Hf2S3Te in P3m1
functional: DFT (LDA)
theoretical energy band gap: 0.0 eV

Cs3AuBr2 in I4/mmm, no. 139, on the lattice of Cs3AuI2
functional: hybrid DFT (HSE06)
theoretical energy band gap: 3.4 eV

MgZnTe2 in I-42d, no. 122, -1% biaxial strain in the (110) plane
functional: hybrid DFT (HSE06)
theoretical energy band gap: 2.7 eV

InGa2 in I4/mmm, no. 139, on the lattice of InSn2
functional: rMS-RPBEl
theoretical energy band gap: 0.0 eV

Ta4Rh3 in P6/mmm
functional: TPSS
theoretical energy band gap: 0.0 eV

Ti3Pd5 in P4/mmm, no. 123, +1.6% biaxial strain in the (110) plane
functional: DFT-PBEsol
theoretical energy band gap: 0.0 eV

BeZnS2 in R3m, no. 160, -1.6% biaxial strain in the (0001) plane
functional: DD-RSH-CAM
theoretical energy band gap: 4.2 eV

AgCd2GaSe4 in I-42m, no. 121
functional: hybrid DFT (HSE06)
theoretical energy band gap: 1.4 eV
expt.: AgCd2GaSe4 (phase not stated): band gap 1.74 eV (77 K, approximate value)

K2MgZnSTe2 in Cm, no. 8, on the lattice of K2ZnCdSTe2
functional: hybrid DFT (HSE06)
theoretical energy band gap: 2.9 eV

Sb2Al2N3P in P3m1, no. 156
functional: DFT-PBEsol
theoretical energy band gap: 0.0 eV

zinc-blende SiGe
functional: mTASK
theoretical energy band gap: 1.4 eV
expt.: Si0.5Ge0.5 (alloy, amorphous): optical gap 1.45 eV (film, hydrogenated a-Si,Ge:H, about 50 at.% Ge, glow discharge, Tauc plot)

BaSr3Zn2 in P4mm, no. 99
functional: PBEsol+SOC
theoretical energy band gap: 0.0 eV

Hf2ZrIr6Pt3 in C2/m, no. 12, -1.5% biaxial strain in the (001) plane
functional: DFT (r2SCAN)
theoretical energy band gap: 0.0 eV

In2Al5As5Bi2 in R3m, no. 160
functional: hybrid DFT (HSE06)
theoretical energy band gap: 0.4 eV

rock-salt CdS, +2% biaxial strain in the (001) plane
functional: hybrid DFT (HSE06)
theoretical energy band gap: 0.8 eV
expt.: unstrained CdS (P63mc): band gap 2.53 eV (298 K)

PbSn3TeSe3 in Amm2
functional: DFT-PBEsol
remark: doubtful: the cells may differ in a second way, such as a distortion that only some of them made, so their differences needn't come from the stated change
theoretical energy band gap: 0.0 eV

wurtzite BeTe in P63mc
functional: WC
theoretical energy band gap: 2.2 eV
expt.: BeTe (F-43m): band gap 2.8 eV (indirect)

ScAuAg in P4/mmm, no. 123
functional: HISS
theoretical energy band gap: 0.0 eV

CrB-type ScSi in Cmcm, no. 63
functional: HISS
theoretical energy band gap: 0.0 eV
expt.: band gap 0 eV (metallic, no gap)

rutile GeO2 in P42/mnm, no. 136, +1.6% uniaxial strain along [001]
functional: GW (G0W0 from r2SCAN)
theoretical energy band gap: 4.0 eV
expt.: unstrained GeO2 (rutile, P42/mnm): band gap 4.68 eV (10 K, optical absorption)

NaAg4Br5 in I4/mmm, no. 139, on the lattice of NaAg4Cl5
functional: PBEsol+D3(BJ)
theoretical energy band gap: 1.1 eV

YLuZrP3 in Cmcm, no. 63
functional: hybrid DFT (HSE06)
theoretical energy band gap: 0.0 eV

InGa2P2As in I-4m2, no. 119, at 1 GPa
functional: evGW0@r2SCAN
theoretical energy band gap: 1.8 eV

ZnAsI in Cmcm, no. 63
functional: rVV10
theoretical energy band gap: 0.0 eV